First-principles data

crystal & space group & method & E$_{form}$ [eV atom⁻¹] & experimental value \\
\hline
Heusler Ni$_{2}$NbGa & - & DFT (r2SCAN) & -0.36 & - \\
rhombohedral La$_{2}$TeI$_{2}$ & R$\bar{3}$m & r²SCAN+rVV10 & -1.70 & - \\
cubic Mn$_{3}$HgB & Pm$\bar{3}$m & DFT (r2SCAN) & -0.06 & - \\
hexagonal Cs$_{3}$Tl$_{3}$Cr$_{2}$Se$_{6}$ & P$\bar{6}$2m & DFT-PBE & -0.69 & - \\
cubic Mn$_{3}$CoGe & P2$_{1}$3 & DFT (r2SCAN) & -0.14 & - \\
SnCl2 & Cm & r²SCAN+rVV10 & -1.20 & SnCl2 (Pnma): formation enthalpy = -328 kJ/mol, or -1.13 eV/atom (298 K) \\
orthorhombic La$_{2}$Se$_{3}$ (lanthanum sesquiselenide) & Pnma & hybrid DFT (HSE06) & -2.29 & La2Se3 (I-43d): formation enthalpy = -223 kcal/mol (298 K) \\
orthorhombic KAlTe$_{2}$ & Pna2$_{1}$ & HSEsol & -0.87 & - \\
tetragonal KCo$_{2}$F$_{7}$ & I4/mmm & r²SCAN+U & -2.31 & - \\
tetragonal RbCu$_{4}$TeS$_{2}$ & P4/mmm & DFT (r2SCAN) & -0.44 & - \\
Ba2CdReO6 & Fm-3m & DFT (r2SCAN) & -2.34 & - \\
tetragonal CuMnF$_{4}$ & I4/mcm & hybrid DFT (HSE06) & -2.37 & - \\
β-GaO(OH) & Pmn21 & r²SCAN+D4 & -1.75 & GaO(OH) (Pnma): formation enthalpy = -705.1 kJ/mol (powder, from solubility measurements and heat-capacity entropy) \\
Li3SmSb2 & P-3m1 & DFT (r2SCAN) & -0.99 & - \\
hexagonal Y$_{5}$Tl$_{3}$ & P6$_{3}$/mcm & DFT (r2SCAN) & -0.47 & - \\
monoclinic LiLuS$_{2}$ & C2 & DFT (r2SCAN) & -2.08 & - \\
cubic Li$_{4}$In$_{3}$I$_{13}$ & P$\bar{4}$3m & DFT-PBE & -0.78 & - \\
Ruddlesden–Popper Sr$_{3}$V$_{2}$O$_{7}$ & - & r²SCAN+U & -2.98 & - \\
rhombohedral KCu$_{4}$As$_{2}$ & R$\bar{3}$m & DFT-PBE & -0.18 & - \\
CrRuCl6 & P21/m & r²SCAN+U & -1.08 & - \\
Li2PbF6 & P-31m & DFT (r2SCAN) & -2.64 & - \\
rhombohedral NiFe$_{2}$TcO$_{6}$ & R3 & r²SCAN+U & -1.62 & - \\
tetragonal ZrGeTe & P4/nmm & DFT (r2SCAN) & -0.89 & - \\
SrTa2NbO6 & Immm & DFT (r2SCAN) & -2.90 & - \\
monoclinic PbBi$_{2}$F$_{8}$ & C2/m & r²SCAN+rVV10 & -2.62 & - \\
GaTaO4 & P21212 & r²SCAN+rVV10 & -2.69 & - \\
orthorhombic ZnAlPSe & Pmc2$_{1}$ & hybrid DFT (HSE06) & -0.76 & - \\
rhombohedral CsCrWN$_{4}$ & R$\bar{3}$m & DFT (r2SCAN) & -0.48 & - \\
rhombohedral Sr$_{4}$Fe$_{3}$ZrO$_{12}$ & R$\bar{3}$ & r²SCAN+U & -2.57 & - \\
tetragonal Ti$_{2}$Rh & I4/mmm & DFT-PBE & -0.62 & - \\
cubic MgH$_{2}$ (magnesium dihydride) & Pn$\bar{3}$m & DFT (r2SCAN) & -0.10 & MgH2 (phase not stated): formation enthalpy = -76.1 kJ/mol (mean of calorimetric and van't Hoff values, calorimetry and van't Hoff) \\
Ruddlesden–Popper Cs$_{2}$PbI$_{2}$Cl$_{2}$ & - & r²SCAN+rVV10 & -1.68 & - \\